DFT results

r²SCAN predicts that tetragonal lithium aluminum hydride in I-4 (remark: without LO-TO splitting) has a top zone-centre optical mode of 1898 1/cm. In experiments on LiAlH4 (P21/c), the highest zone-centre phonon is 1837 cm⁻¹ (Raman). r2SCAN+rVV10 gives monoclinic RbB2F7 in P2/c a total magnetic moment per atom of 0.0 Bohr magnetons per atom. r²SCAN gives rhombohedral RhTe6Cl3 in R-3c an ε∞ (r2SCAN) of 9.12. r²SCAN predicts that orthorhombic Li2MgCl4 in Cmmm has a mass per unit volume of 2.19 g cm⁻³, a decomposition energy (negative if stable) of -1 meV atom⁻¹ and a cohesive energy per atom of 3.55 eV per atom.